tetragonal GeTiO3 (P4mm) by OFR2 (remark: doubtful) → electron band mass 1.23 mₑ
anti-Ruddlesden–Popper Ca4Bi2O, +1.5% uniaxial strain along [100], other dimensions held by WC → reciprocal of the direction-averaged inverse hole effective mass 0.170 mₑ, strain energy per atom 1.827 meV per atom, uniaxial stress σ (positive in tension) 1.473 GPa
tetragonal Mo4ZrN4 (I4/m) by DFT-r2SCAN → volume per atom 11 Å3/atom
rhombohedral Sr4Te3 (R-3m), -1.6% uniaxial strain along [1-100] by DFT (LDA) (remark: doubtful: this method may have relaxed the cell to another structure than the given one) → volume per atom 38 Å3/atom
tetragonal Rb3TcO4 (I-42m), -2% uniaxial strain along [100] by HLE17 → calculated band gap 1.0 eV
trigonal Ni2Au3CuSn6 (P-31c), at 8 GPa by DFT-r2SCAN → relative volume change -6.282 %
monoclinic C4S6 (P21/c) by rVV10 → volume per atom 19 Å3/atom [experimental value: volume = 19.62 Å³/atom (293 K, diffraction)]
B1 ScN, -0.75% biaxial strain in the (110) plane by DFT-HSE06 → volumetric mass density 4.382 g/cm³, ⟨dNN⟩ 2.228 Å, shortest N–X distance (X in the first shell) 2.228 Å, longest N–X distance (X = first-shell neighbor) 2.240 Å, strain along the (110) plane normal 0.331 % [experimental value: unstrained ScN (B1, Fm-3m): density = 4.21 g/cm³]
cubic Ba3TiO5 (P-43m) by DFT-PBEsol → calculated smallest valence-to-conduction band gap at the same k-point 2.300 eV
coronene (C24H12) by SCC-DFTB+LJ (tight binding) → calculated smallest valence-to-conduction band gap at the same k-point 2.783 eV [experimental value: C24H12 (P21/c): optical gap = 2.8 eV (film, 100 nm, electron energy-loss spectroscopy)]
monoclinic Pd4Ag5 (C2/m), -0.75% biaxial strain in the (001) plane by DFT-r2SCAN → density of states N(E) averaged over approximately EF ± 0.2 eV 0.294 states/eV per atom, strain energy per atom 1.045 meV per atom, mean in-plane stress σ∥ (positive = tensile) -1.318 GPa
MnGa2 (P4/mmm) by DFT (LDA) → magnetic moment per atom 0.3 Bohr magnetons per atom
rhombohedral V4WC4P (R-3m) by DFT-HSE06 → density of states N(E) averaged over approximately EF ± 0.2 eV 0.527 states/eV per atom
tetragonal BaCdBiF (P4/nmm) by DFT-r2SCAN → Hill-averaged shear modulus GH 19.19 GPa, Hill-averaged Young's modulus 49.63 GPa, elastic stiffness c11 87.91 GPa, elastic stiffness c12 18.62 GPa, elastic stiffness c13 29.02 GPa
InGeS3 (C2/m), at 1.5 GPa by mBJ (remark: doubtful) → reciprocal of the direction-averaged inverse hole effective mass 1.029 mₑ
orthorhombic Ti7CoCu8 (Pmm2) by WC → density of states N(E) averaged over approximately EF ± 0.4 eV 0.688 states/eV per atom
Ta6NiAs2 (P-62m) by DFT-PBEsol → volume per atom 16 Å3/atom
orthorhombic ordered ScTa0.5Nb0.5O4 (Pnc2), at 12 GPa by DFT-HSE06 → calculated band gap 4.6 eV
tetragonal Ti2MoSn (P42/mmc) by DFT-HSE06 → density of states N(E) averaged over approximately EF ± 0.4 eV 1.021 states/eV per atom
SnF4 (C2/c) by PET-MAD-S 1.6+D3(BJ) (machine-learned potential) → volume per atom 11 Å3/atom [experimental value: SnF4 (I4/mmm): volume = 13.01 Å³/atom (diffraction)]
wurtz-stannite MgCu2SiSe4, +1.5% biaxial strain in the (010) plane by MACE-MPA-0 (machine-learned potential) → volume per atom 23 Å3/atom [experimental value: unstrained MgCu2SiSe4 (Pmn21): volume = 21.98 Å³/atom (293 K, diffraction)]
orthorhombic RuCoNiSi6 (Imm2) by r2SCAN+rVV10 (remark: doubtful: it includes the strain energy of another functional's geometry) → formation enthalpy -0.4 eV per atom
tetragonal Al4Ni3Ag (P-4m2), -0.8% uniaxial strain along [001] by DFT-r2SCAN → mean strain normal to the load axis 0.238 %
Zn6SSe2Te3 (Pm) by Stillinger-Weber (force field) → volume per atom 25 Å3/atom